Calculated properties

| formula | symmetry | system | measured | theory | remark | result |
|---|---|---|---|---|---|---|
| Mg₅In₆O₈(PO₄)₄ | C2/m, monoclinic | - | - | r2SCAN+rVV10 | - | average volume per atom 11.3 Å³/atom |
| BiTaO₄ | P2/c, monoclinic | - | - | r2SCAN meta-GGA | - | bulk modulus K 129 GPa |
| LiMn₂Si₂Te₆ | R-3, rhombohedral | - | - | r2SCAN meta-GGA | - | highest magnetic moment on any atom 4.36 μ_B; net magnetization 0.33 T; unsigned degree of spin polarisation at E_F 100 %; energy advantage of parallel spin alignment over the best alternative arrangement 9 meV per magnetic atom |
| CoSi | Pnma | - | - | r2SCAN meta-GGA | - | rigidity modulus 135 GPa; Young modulus 329 GPa |
| Zr₅Te₆ | P6₃/mmc, hexagonal | - | - | r2SCAN+rVV10 | - | magnetic moment 0.00 μB per atom |
| ZnAl₂SiN₄ | Cm, monoclinic | - | - | r2SCAN meta-GGA | - | enthalpy of formation -1.30 eV per atom |
| NdInO3 | Pnma | - | optical gap 4.13 eV (powder, diffuse reflectance) | HSE06 hybrid DFT | 4f levels left out | calculated energy gap 4.24 eV |
| SrDy3Si4 | P21/m | - | - | r2SCAN meta-GGA | - | rigidity modulus 58 GPa; Young modulus 139 GPa |
| KThMg₂P₂N | P4/nmm, tetragonal | - | - | r2SCAN+rVV10 | - | bulk modulus K 55 GPa |
| Cs₃Cu₂AlSn₂S₈ (112) surface | P422, tetragonal | - | - | r2SCAN meta-GGA | perhaps lowered by a distortion | surface energy γ 0.44 J/m² |
| Heusler Co₂MnSb (210) surface | Fm-3m, cubic | - | - | r2SCAN meta-GGA | - | surface energy γ 1.81 J/m² |
| TaW₇ | Im-3m, cubic | - | - | r2SCAN meta-GGA | - | rigidity modulus 149 GPa; Young modulus 385 GPa |
| Li₂Mg₂Si₃Te₃Se₆ | P1, triclinic | - | - | r2SCAN meta-GGA | - | magnetic moment 0.00 μB per atom |
| ScGe2Te4 | R-3m | no spin | - | r2SCAN+rVV10 | - | enthalpy of formation -0.53 eV per atom |
| Cd₂Ga₂Te₅ | C2, monoclinic | - | - | r2SCAN+rVV10 | - | rigidity modulus 16 GPa; Young modulus 40 GPa |
| Zr₆Pd₁₆Ga₇ | Fm-3m, cubic | - | - | r2SCAN meta-GGA | - | theoretical density 9.69 g/cm³; formation energy with respect to competing phases 13 meV atom⁻¹; atomization energy per atom 4.90 eV per atom; D(E_F) 0.57 per eV per atom |
| GdNb₁₅C₁₆ | Im-3m, cubic | - | - | r2SCAN meta-GGA | the magnetic order is undecided | magnetic moment 0.21 μB per atom |
| Cd₁₅Zn₁₆InPTe₃₁ | Cm, monoclinic | - | - | HSEsol | - | magnetic moment 0.00 μB per atom |
| BiIn₂O₃F₃ (001) surface | P2₁/c, monoclinic | - | - | r2SCAN meta-GGA | - | surface energy γ 0.66 J/m² |
| SiO₂ (310) surface | Im-3m, cubic | - | SiO2 (amorphous): mean surface energy 0.26 J/m² (siloxane (Si-O-Si) surface) | r2SCAN meta-GGA | - | surface energy γ 0.94 J/m² |
| CsC₈ | P6₂22, hexagonal | - | - | r2SCAN meta-GGA | - | theoretical density 2.99 g/cm³; formation energy with respect to competing phases -25 meV atom⁻¹; atomization energy per atom 6.93 eV per atom; D(E_F) 0.18 per eV per atom |
| rock-salt MgO | - | - | band gap 7.7 eV (approximate) | HSE06 hybrid DFT | - | calculated energy gap 6.56 eV |
| CsNa₂P₁₁ | P2₁, monoclinic | - | - | r2SCAN meta-GGA | - | magnetic moment 0.00 μB per atom |
| Sr₂₀TiO₂₁ | P-3, trigonal | - | - | r2SCAN meta-GGA | - | enthalpy of formation -2.92 eV per atom |
| Pd₁₁Ag₂₄Te | Cm, monoclinic | - | - | r2SCAN meta-GGA | - | rigidity modulus 35 GPa; Young modulus 96 GPa |
| ThGeO4 | I41/a | neutral O vacancy | - | r2SCAN meta-GGA | - | vacancy-induced change in total magnetic moment 0.00 μ_B |
| Cd₃Be₁₂PoTe₁₄ | Imm2, orthorhombic | - | - | r2SCAN+rVV10 | - | magnetic moment 0.00 μB per atom |
| K(HNO₃)₂(NO₃) | P1, triclinic | - | - | r2SCAN+D3 | - | rigidity modulus 6 GPa; Young modulus 17 GPa |
| Sr₃Ru₂O₉ (01-12) surface | R-3m, rhombohedral | - | - | r2SCAN meta-GGA | - | WF 4.69 eV |
| HfRu₃Be₂Al₆ | P6/mmm, hexagonal | - | - | r2SCAN meta-GGA | - | theoretical density 6.63 g/cm³; formation energy with respect to competing phases 169 meV atom⁻¹; atomization energy per atom 5.04 eV per atom; D(E_F) 0.44 per eV per atom |
| Ba₁₄RhAg₁₃Sb₁₃H | P-6, hexagonal | - | - | HSEsol | - | magnetic moment 0.00 μB per atom |
| KPt₄ | P6₃/mmc, hexagonal | - | - | r2SCAN meta-GGA | - | average volume per atom 28.0 Å³/atom |